First-principles data

| Formula | Symmetry | Case | measured | Functional | Result |
|---|---|---|---|---|---|
| cubic AuGaSn | F-43m | with the lattice vectors of NiGaSn | - | r2SCAN+rVV10 | calculated electronic band gap 0.00 eV |
| orthorhombic Ru2CuAl3 | Cmmm | - | - | optB88-vdW | formation energy from the elements -0.60 eV atom⁻¹ |
| Ti2Se | P63/mmc | -2.4% biaxial strain in the (0001) plane | unstrained Ti2Se (Pnnm): volume = 16.46 Å³/atom (diffraction) | OFR2 | cell volume per atom 16.6 A^3/atom |
| orthorhombic TiTaNi2Al4 | Pmm2 | uniaxial strain ∥ [001]: -2% | - | HSE06 | electronic DOS in a window of about ±0.2 eV centered on the Fermi energy 0.372 states/eV per atom; energy relative to the unstrained structure 3.736 meV/atom; uniaxial stress (tension positive) -4.286 GPa |
| orthorhombic NbMoPtAl5 | Pmm2 | - | - | r²SCAN | cell volume per atom 15.3 A^3/atom |
| orthorhombic ordered SrSe0.25S0.5Te0.25 | Pmmm | with the lattice vectors of Ba4SeS2Te | - | HSE06 | lowest zone-centre optic mode frequency (negative when imaginary) -31.20 cm⁻¹ |
| RbNa2As | Fm-3m | - | - | AM05 | effective mass of electrons 0.05 mₑ |
| tetragonal Hf2Sn2O | P4/mmm | - | - | LAK | cell volume per atom 20.1 A^3/atom |
| orthorhombic Y2HfO5 | Cmcm | - | - | r²SCAN | lowest zone-centre optic mode frequency (negative when imaginary) 73.68 cm⁻¹; average κL at 300 K 10.07 W/(m·K); orientation-averaged phonon thermal conductivity at 300 K for isotopically pure material 10.09 W/(m·K) |
| cubic ordered Hf0.5Zr0.5Cr2 | F-43m | - | - | HSE03 | calculated electronic band gap 0.00 eV |
| rhombohedral Sn2Si7C | R3m | biaxially strained by -0.75% in the (0001) plane | - | PBEsol | lowest zone-centre optic mode frequency (negative when imaginary) 45.56 cm⁻¹ |
| tetragonal ordered K0.5Rb0.5HF2 | I422 | - | - | PET-MAD-S 1.6 (machine-learned potential) | lowest zone-centre optic mode frequency (negative when imaginary) 74.43 cm⁻¹ |
| Fe2Pd3Cu | P4/mmm | - | - | HSE06 | calculated electronic band gap 0.00 eV |
| tetragonal IrPtSn4 | P4/mmm | - | - | HISS+SOC | cell volume per atom 21.4 A^3/atom |
| orthorhombic BiNO2F6 | Cmmm | under 3 GPa | - | r2SCAN+D3(BJ) | lowest zone-centre optic mode frequency (negative when imaginary) -53.63 cm⁻¹ |
| trigonal PdAuSb2 | P-3m1 | - | - | r²SCAN | intrinsic resistivity at 300 K 18.1 micro-ohm cm |
| VMn3 | Pm-3m | - | - | AM05+SOC | electronic DOS in a window of about ±0.2 eV centered on the Fermi energy 1.528 states/eV per atom |
| monoclinic RbK2InCl4 | P2/m | - | - | HSE06 | cell volume per atom 33.6 A^3/atom |
| Au2Ag3 | R-3m | - | - | HSE12s | cell volume per atom 17.7 A^3/atom |
| trigonal Ba2MgAu | P3m1 | - | - | r²SCAN | electronic DOS in a window of about ±0.2 eV centered on the Fermi energy 1.076 states/eV per atom; unscreened plasma energy averaged over polarisation directions 2.667 eV; ab-plane unscreened plasma frequency 2.642 eV; c-axis Drude plasma frequency 2.717 eV; direction-averaged ρλ 21.70 10⁻¹⁶ Ω m²; ρλ perpendicular to the c-axis 23.43 10⁻¹⁶ Ω m² |
| rhombohedral Hg7Se5Te2 | R3m | - | - | PBEsol | bulk modulus B 48 GPa |
| tetragonal ordered Cs0.25Rb0.5K0.25H | P4/mmm | - | - | PBEsol | bulk modulus B 12 GPa |
| antiperovskite Mn3SnN | Pm-3m | - | ordered moment = 2.5 μB (powder, for Mn, 250 K, neutron diffraction) | HSEsol | electronic DOS in a window of about ±0.4 eV centered on the Fermi energy 0.370 states/eV per atom; near-EF spin polarization 22.57 %; maximum spin magnetic moment on a single atom 4.143 μ_B |
| ZnIn3BiTe4 | P1 | - | - | PBEsol | lowest zone-centre optic mode frequency (negative when imaginary) 43.01 cm⁻¹ |